Calculated properties

When LaIBr2 (Cmc21) is calculated with optB88-vdW (remark: without LO-TO splitting), the highest-frequency Γ mode without LO–TO splitting is 165 cm⁻¹.
We ran DSH on InAl2PAs2 (Imm2, orthorhombic) (P = 0.5 GPa) and found that its calculated band gap is 2.28 eV.
When ScCo3B2 (P6/mmm) (+2% uniaxial strain along [11-20]) is calculated with MACE-MPA-0 (machine-learned potential) (remark: without LO-TO splitting), the highest-frequency Γ mode without LO–TO splitting is 696 cm⁻¹.
We ran optB88-vdW on SrCaGe2Se4 (P2/m, monoclinic) (biaxial ε∥ = -2.4%, (001) plane) and found that its elastic strain energy is 7.992 meV atom⁻¹ and its average in-plane normal stress (+ tensile, − compressive) is -2.088 GPa.
We ran HISS on PtPd2Cu intermetallic (Cmmm, orthorhombic) and found that its mean atomic volume is 14.2 Å³/atom.
We ran DFT (PBEsol) on NbIr3 (Pm-3m) (+2% uniaxial strain along [110]) and found that its electronic density of states near the Fermi level (within about 0.2 eV) is 0.405 states/eV per atom, its mean carrier speed at the Fermi energy is 6.012 10⁵ m/s, its elastic strain energy is 9.787 meV atom⁻¹ and its uniaxial stress (tension positive) is 10.45 GPa.
We ran PBEsol+DMFT on YFe2SiP (I4mm, tetragonal) and found that its maximum dynamically screened moment of a d shell in the paramagnetic state is 0.169 μB, its maximum equal-time d-shell moment is 1.663 μB and its m*/m_band is 1.274.
We ran HISS on Cu3PTe4 (P-43m, cubic) and found that its lowest optical phonon frequency at Γ (imaginary shown as negative) is 57.60 cm⁻¹.
We ran r2SCAN meta-GGA on Sr4Mg2BiAsSb2 (Pm, monoclinic) (lattice fixed to that of Ba4Mg2BiAsSb2) and found that its lowest optical phonon frequency at Γ (imaginary shown as negative) is 32.10 cm⁻¹.
We ran MACE-MPA-0+D3(BJ) (machine-learned potential) on AlSbSiS (P3m1) and found that its mean atomic volume is 24.9 Å³/atom.
When BaGaSi (P-6m2) is calculated with r2SCAN meta-GGA, the unit-cell edge length a is 4.233 angstrom, the unit cell dimension c is 5.169 angstrom, the mass per unit volume is 4.869 g/cm3, the mean NN distance is 2.815 angstrom and the average distance d_avg from Ba to the 12 nearest atoms is 3.557 angstrom.
When potassium tin hafnium selenide (K2SnHfSe4) (P2/m, monoclinic) (shear strain of +2.25% between the [100] and [010] directions) is calculated with HSE06 hybrid DFT, the calculated band gap is 0.61 eV.
We ran DFT (PBEsol) on indium aluminum gallium oxide (In4Al3GaO12) (P-1, triclinic) and found that its bulk modulus B0 is 204 GPa.
When Ca2SiS4 (Ama2) is calculated with r²SCAN+D3(BJ), the direction-averaged optical dielectric constant is 4.666 and the orientationally averaged refractive index in the long-wavelength limit is 2.160.
When rubidium lithium thorium oxide (Rb2Li2ThO4) (C2/m, monoclinic) (biaxial ε∥ = +0.75%, (010) plane) is calculated with HSE06+BSE, the refractive index at λ = 589 nm from the Bethe–Salpeter equation is 1.912.
When zinc-blende GaSb (F-43m) (+2% biaxial strain in the (001) plane, other dimensions held) is calculated with r2SCAN meta-GGA (remark: without LO-TO splitting), the highest-frequency Γ mode without LO–TO splitting is 212 cm⁻¹. As measured, unstrained GaSb (zinc blende, F-43m) has a highest zone-centre phonon of 225.6 cm⁻¹ (Raman scattering).
When strontium calcium mercury fluoride (SrCaHgF6) (Imm2, orthorhombic) is calculated with HSE06 hybrid DFT (remark: doubtful: it includes the strain energy of another functional's geometry), the formation enthalpy is -3.21 eV per atom.
When V2MoO8 (Cmm2) (+2% biaxial strain in the (001) plane) is calculated with HSE12, the calculated band gap is 2.41 eV.
We ran r2SCAN meta-GGA on Sc2Sn intermetallic (I4/mmm, tetragonal) and found that its electronic density of states near the Fermi level (within about 0.2 eV) is 1.681 states/eV per atom and its mean carrier speed at the Fermi energy is 2.247 10⁵ m/s.
We ran HISS on Ba2TeH2 (P-3m1) (at 8 GPa) and found that its calculated direct gap Eg,dir is 2.721 eV.
We ran DFT (PBEsol) on Sr2AuAs (R-3m) (remark: without LO-TO splitting) and found that its highest-frequency Γ mode without LO–TO splitting is 150 cm⁻¹.
When Ba2STe (P4/mmm, tetragonal) is calculated with HSE06 hybrid DFT, the calculated direct gap Eg,dir is 2.531 eV.
We ran GW (G0W0@HSE06) on copper indium scandium oxide (Cu2InScO4) (C2/m, monoclinic) and found that its calculated direct gap Eg,dir is 3.136 eV.
When Si2TeS3 (Cm) is calculated with r²SCAN+D4, the calculated band gap is 2.20 eV.
When La2Rh4NiPdB2 (I4/mmm, tetragonal) (+3% strain applied along the [001] axis) is calculated with r2SCAN meta-GGA, the mean atomic volume is 15.5 Å³/atom.
When NbRu2Al intermetallic (Fm-3m, cubic) (biaxial ε∥ = +0.5%, (001) plane) is calculated with rev-vdW-DF2, the electronic density of states near the Fermi level (within about 0.2 eV) is 0.073 states/eV per atom, the elastic strain energy is 1.016 meV atom⁻¹ and the average in-plane normal stress (+ tensile, − compressive) is 2.236 GPa.
We ran HISS+SOC on lanthanum nickel aluminum germanide (LaNiAl4Ge2) (R-3m, rhombohedral) and found that its mean atomic volume is 19.3 Å³/atom.
We ran DFT (PBEsol) on ZrGa7 intermetallic (Fm-3m, cubic) (remark: doubtful) and found that its electronic density of states near the Fermi level (within about 0.2 eV) is 0.499 states/eV per atom.
When Al2B4N5Sb (R3, rhombohedral) (lattice fixed to that of Al2B4N5As) is calculated with HSE06 hybrid DFT, the calculated direct gap Eg,dir is 3.738 eV.
When LaNiSb (F-43m) is calculated with PET-OMat-S (machine-learned potential), the formation enthalpy is -0.85 eV per atom.
When SrCu2O2 (I41/amd) is calculated with DD-r²SCANH+SOC, the calculated band gap is 3.57 eV. Measurements on it find an optical gap of 3.3 eV (tetragonal, direct, approximate).
We ran DFT (PBEsol) on Be3HgS3Se (R3m, rhombohedral) and found that its lowest optical phonon frequency at Γ (imaginary shown as negative) is 15.25 cm⁻¹.